DFT results

crystal & symmetry & system & functional & remark & result & expt. \\
\hline
TiSi4C5 & R3m, #160 & uniaxially strained by -1% along [1-100] & r2SCAN & - & c lattice constant 38.63 Å; theoretical density 3.384 g/cm3; mean nearest-neighbour (NN) spacing 1.892 Å; shortest bond length from Si to its first coordination sphere 1.859 Å; d_max from Si to its first coordination shell 1.915 Å; mean transverse normal strain 0.179 % & - \\
MoCo5Pt6 & Immm, #71 & - & MS-B86bl & doubtful: it includes the strain energy of another functional's geometry & ΔEf -0.21 eV per atom & - \\
Zr2V4TaMoGe4 & I4mm, #107 & - & HSE06 & - & theoretical bandgap energy 0.00 eV & - \\
As2O3 & R3m & -3% uniaxial strain along [1-100] & SCAN+rVV10 & - & volume per atom 17.5 Å3/atom & unstrained As2O3 (P21/c): volume = 15.30 Å³/atom (diffraction) \\
MnFe3 & P2/m, #10 & - & PET-OMat-S (machine-learned potential) & - & bulk modulus B 172 GPa & - \\
Hf3SSe2Te3 & P3m1, #156 & +1.6% biaxial strain in (0001), no Poisson relaxation & LDA & - & near-Fermi-level density of states (DOS, window half-width ≈ 0.2 eV) 0.226 states/eV per atom & - \\
Li2GeSe3 & Cm, #8 & - & r2SCAN & - & bulk modulus B 23 GPa & - \\
CuAl2O4 spinel & - & uniaxially strained by -1% along [001] & r2SCAN & doubtful: the cells may differ in a second way, such as a distortion that only some of them made, so their differences needn't come from the stated change & near-Fermi-level density of states (DOS, window half-width ≈ 0.4 eV) 0.257 states/eV per atom; spin polarisation in the vicinity of the Fermi level -90.82 %; maximum atom-resolved spin moment 0.704 μB; E(ε) − E(0) -8.605 meV per atom; uniaxial stress (tension positive) 6.183 GPa & - \\
LiLuNiGe & F-43m, #216 & - & LAK & - & electron band mass 0.49 m_e & - \\
Ba3CdO4 & Amm2, #38 & at the lattice parameters of Ba3PbO4 & r2SCAN & - & onset of the high-absorption region (α ≥ 10/μm) 2.648 eV; reflectivity at 589 nm 15.71 %; refractive index at 589 nm 2.282; optical extinction coefficient at a wavelength of 589 nm 0.243; refractive index at 193 nm 2.080; optical extinction coefficient at a wavelength of 193 nm 0.794 & - \\
Rb2AuI3Br2 & P-1, #2 & - & r2SCAN & - & volume per atom 41.4 Å3/atom & - \\
MoCl6 & P-31m, #162 & under 0.5 GPa & HSE06+D3 & - & theoretical direct band gap 1.978 eV; hole conductivity effective mass (directional harmonic mean) 2.025 m_e & - \\